Calculated properties

formula & symmetry & case & functional & result & expt. \\
\hline
tetragonal Ti2Pt2GeSi & P-4m2 & - & mTASK & harmonic average of the effective mass of holes over crystal directions 0.612 mₑ & - \\
NiSi & Pmmn & - & AM05 & computed band gap Eg 0.00 eV & NiSi (Pnma): band gap 0 eV (a metal, no gap) \\
Nb2TiMo4 & R3m & - & r²SCAN & volumetric mass density 9.013 g/cm3; mean NN distance 2.717 Å; lattice parameter a 4.506 Å; cell parameter along the c axis 19.41 Å; mean distance between the titanium site and the 8 closest atoms 2.783 Å & - \\
La4Al2O & I4/mmm & on the lattice of La4Ga2O & PBEsol & near-Fermi-level density of states (DOS, window half-width ≈ 0.2 eV) 0.948 states/eV per atom & - \\